First-principles data

Q: What does DFT (r2SCAN) give for cubic Zn4B6O12S (space group I-43m, no. 217)?
A: The calculated E_gap is 5.37 eV.

Task: estimate the DFT (r2SCAN) result for rocksalt tin monophosphide (space group Fm-3m, no. 225).
Answer: ρ 5.81 g/cm³, cohesion energy 3.32 eV atom⁻¹ and DOS at EF 0.304 per eV per atom
In the lab, it shows a density of 5.86 g/cm³ (NaCl type, high-pressure phase quenched to ambient, powder X-ray diffraction).

Task: estimate the hybrid DFT (HSE06) result for CuAu-ordered Ga2AsP (space group P-4m2, no. 115).
Answer: cell volume per atom 21.6 Å³/atom

Task: estimate the r2SCAN+rVV10 result for GaAl4As5 (space group R3m).
Answer: E_form -0.57 eV atom⁻¹

Q: What does r2SCAN+rVV10 give for the (20-3) surface of In4Se3S2 (space group C2/m)?
A: The surface energy σ is 0.31 J/m2.

Task: estimate the DFT (r2SCAN) result for tetragonal CoZn (space group P4/mmm, no. 123).
Answer: ρ 8.55 g/cm³, energy above the convex hull of competing phases 63 meV/atom, cohesion energy 3.09 eV atom⁻¹ and DOS at EF 0.35 per eV per atom

Task: estimate the DFT (r2SCAN) result for tetragonal Cu4CdZnO8 (space group I-4, no. 82).
Answer: bulk modulus B 151 GPa

Task: estimate the DFT (r2SCAN) result for cubic Co4GaAl3 (space group Im-3m, no. 229).
Answer: modulus of rigidity (G) 127 GPa and Young's modulus of elasticity 308 GPa

Q: What does DFT (r2SCAN) give for monoclinic AgP2 (silver diphosphide) (space group P21/c, no. 14) (temperature: 300)?
A: The lattice thermal conductivity κL in the c direction at 300 K from the phonon BTE with the r2SCAN functional is 1.57 W/(m·K).
In experiments on it, the thermal conductivity is 1.2 W/(m K) (polycrystal, 295 K, less the electrons' part, lattice part of the measured thermal conductivity).

Task: estimate the HSE06, of the electrons alone, at long wavelengths result for monoclinic PbTi3O7 (space group P21/m, no. 11).
Answer: index of refraction 2.313 and birefringence δ 0.075

Task: estimate the r2SCAN+U result for WSiO4 (space group Cc).
Answer: ρ 7.20 g/cm³ and energy above the convex hull of competing phases 179 meV/atom

Task: estimate the DFT (r2SCAN) result for orthorhombic BeCdAs4(010) (space group F222, no. 22).
Answer: surface energy σ 0.34 J/m2

Task: estimate the DFT (r2SCAN) result for cubic Y4C3 (space group I-43d, no. 220) (temperature: 300).
Answer: largest principal value of the r2SCAN BTE lattice thermal conductivity tensor at 300 K 3.89 W/(m·K), direction-averaged phonon thermal conductivity of the isotopically pure crystal at 300 K from the Boltzmann transport equation with r2SCAN 3.89 W/(m·K), 4-phonon to total scattering rate ratio for heat-carrying modes (phonon BTE, r2SCAN, 300 K) 27.8 %, phonon mean free path at 50% cumulative lattice thermal conductivity at 300 K (BTE, r2SCAN) 5.9 nm, lattice contribution to the thermal conductivity along a at 300 K (Boltzmann transport, r2SCAN functional) 3.89 W/(m·K) and component of the lattice thermal conductivity tensor along b at 300 K (DFT-r2SCAN, BTE) 3.89 W/(m·K)

Q: What does DFT (PBEsol) give for cubic InTe (indium monotelluride) (space group Fm-3m, no. 225)?
A: The bulk modulus B is 49 GPa.
Measurements on InTe (Fm-3m) find a bulk modulus of 69.7 GPa (6-coordinate).

Q: What does DFT (r2SCAN) give for orthorhombic MgTiAs2O8 (space group Cmm2, no. 35)?
A: The bulk modulus B is 211 GPa.

Task: estimate the Boltzmann equation in r2SCAN result for tetragonal CdAsP (space group P41212, no. 92) (temperature: 300).
Answer: average phonon broadening relative to mode frequency at 300 K from the BTE with the r2SCAN functional 1.05 % and proportion of κL due to wave-like phonon tunnelling at 300 K (Boltzmann equation, r2SCAN) 1.36 %

Task: estimate the DFT (r2SCAN) result for the (01-13) surface of Na3In2Hf4N8F (space group P3m1) (remark: may be polar).
Answer: surface energy σ 1.78 J/m2

Task: estimate the r2SCAN+U result for tetragonal PtVO4 (space group P-421m, no. 113).
Answer: calculated minimum vertical gap between the valence and conduction bands 1.07 eV

Task: estimate the Eliashberg theory (on r2SCAN's linear response, with PBEsol's spin-orbit correction) result for BaSn3 (space group P63/mmc) (spin-orbit: if heavy).
Answer: isotropic Eliashberg Tc 2.3 K, Tc (anisotropic Eliashberg, r2SCAN, any SOC correction included) 2.4 K, λep 0.73, ω_log (r2SCAN, with any SOC correction) 7.1 meV, Sommerfeld constant from r2SCAN with any spin-orbit coupling correction included 5.84 mJ/(mol K²) and r2SCAN London penetration depth λL in the clean limit, including any SOC correction 53 nm

Task: estimate the HSE06+D3 result for TcN (space group F-43m).
Answer: calculated E_gap 0.23 eV

Q: What does DFT (r2SCAN) give for tetragonal HfZrRuTe (space group P4/nmm, no. 129)?
A: The maximum on-site magnetic moment is 0.68 μ_B, the saturation magnetisation μ_0M_s is 0.09 T, the spin polarization ratio at the Fermi energy (absolute value) is 10 % and the ferromagnetic stabilization energy relative to the lowest competing magnetic order is 7 meV per magnetic atom.

Task: estimate the hybrid DFT (HSE06) result for monoclinic In3AlTi2Se10 (space group Cm, no. 8).
Answer: calculated E_gap 1.31 eV

Q: What does DFT (r2SCAN) give for orthorhombic BaMgPt2O6 (space group C2221, no. 20)?
A: The total magnetic moment per atom is 0.00 Bohr magnetons per atom.

Task: estimate the hybrid DFT (HSE06) result for trigonal Sr2Al2TiGeO6(BO3)2 (space group P-3, no. 147) (temperature: 300).
Answer: phonon thermal conductivity along c at 300 K from Boltzmann transport calculations with the HSE06 hybrid functional 2.75 W/(m·K)